Simulation summary

formula & symmetry & case & functional & remark & result & measured \\
\hline
C49 Si2Ti & Cmcm & (001) slab, 8.9 Å thin film & DFT-LDA & - & work function 4.7 eV & Si2Ti (Fddd): work function = 3.95 eV \\
sphalerite-type CdSe & - & - & GGA-PBE & - & energy of formation -0.6 eV per atom & CdSe (P63mc): formation enthalpy = -144 kJ/mol (at 298 K, from vapour pressures and emf measurements) \\
CdPdTiZn & Pmm2 & Al_{Zn}, 12.5% Al substitution & GGA-PBEsol & - & density of states within about 0.4 eV of the Fermi level 0.747 states/eV per atom & - \\
Ca4GeO2SnSr2 & Cmmm & - & GGA-PBE & - & theoretical band gap 0.0 eV & - \\
Co2PdNi & Pmmm & (110) surface, 4.2 Å film & SevenNet-0 (machine-learned potential) & - & surface energy 1.5 J/m² & - \\
InGa3AlP5 & R3m & - & GGA-PBEsol & - & energy of formation -0.4 eV per atom & - \\
MgO6Si2Zn & I222 & - & DFT-LDA & doubtful: it includes the strain energy of another functional's geometry & energy of formation -2.8 eV per atom & - \\
Ge4SSeTe2 & P21/m & free-standing 2D crystal, 1-layer & DFT-LDA & doubtful: it includes the strain energy of another functional's geometry & energy of formation -0.1 eV per atom & - \\
S2Zr & P63mc & free-standing 2D crystal, 1-layer & HSE06@PBE & - & electron affinity 4.8 eV & - \\
Se4SnZr & P2/m & free-standing 2D crystal, 2 layers thick & PW91 & - & density of states within about 0.2 eV of the Fermi level 0.233 states/eV per atom & - \\
N3Ti2Zr & I4/mmm & Nb_{Ti}, 1 out of 10 & PET-OMAD-S (machine-learned potential) & - & substitution energy 1.3 eV & - \\
RbBr & P4/mmm & Se substituting for Br, under +1% of biaxial strain in the (001) plane, 25% Se & r²SCAN & doubtful: it relaxed to a cell whose proportions differ from the given one's by over 8% & net spin moment of the cell 1 μB; largest spin moment on one atom 0.351 μB & - \\